First-principles data

W2Se3Te in C2/m, nanosheet, 2 layers by DFT (PBE) -> electron affinity 3.4 eV
hexagonal-diamond Ge, (11-20) surface plane, 8.0 Å film, hydrogen-capped by HSE06 hybrid DFT -> electron affinity 3.0 eV
RbAsF6 in R-3, (11-20) surface plane, 7.6 Å film by PBEsol+D3(BJ) -> electron affinity 3.7 eV
Ag2ZnSiSe4 in I-4, (100) surface plane, 9.0 Å film by DFT (PBE) -> electron affinity 4.3 eV
BeSnP2, (110) slab, about 10 Å thick (on the ordered crystal's own axes) by PBE+D3 -> electron affinity 4.8 eV
Li4PH in I41/a, (001) surface, 6.0 Å film by r2SCAN meta-GGA -> electron affinity 1.5 eV
2H-WTe2, nanosheet, 2 layers by DFT-LDA -> electron affinity 3.7 eV
CuInTe2 in P3m1, (11-20) surface plane, 6.6 Å film by DFT (PBE) -> electron affinity 4.3 eV
Ge2STe in Cm, (010) surface plane, 6.0 Å film by HSE03 -> electron affinity 4.2 eV
Cu2O in Pn-3m, (111) surface plane, 9.9 Å film by DFT (PBE) -> electron affinity 4.4 eV; vs experimental value: Cu2O (cuprite, Pn-3m): electron affinity 3.1 eV (300 K, approximate)
NaCl-type CaSe, (001) surface plane, 5.9 Å film by HSE06@PBE -> electron affinity 1.9 eV; vs experimental value: CaSe (Fm-3m): electron affinity 2.32 eV (temperature dependence of conductivity and thermionic emission)
Zn6SeTe5 in C2, (100) surface plane, 12.7 Å film by DFT (PBEsol) -> electron affinity 3.6 eV